Computed values

| Compound | Space group | lab value | Method | Volume per atom [Å³/atom] |
|---|---|---|---|---|
| CdSe | Fm-3m | CdSe (P63mc): volume = 28.05 Å³/atom (diffraction) | MACE-MPA-0 (machine-learned potential) | 24 |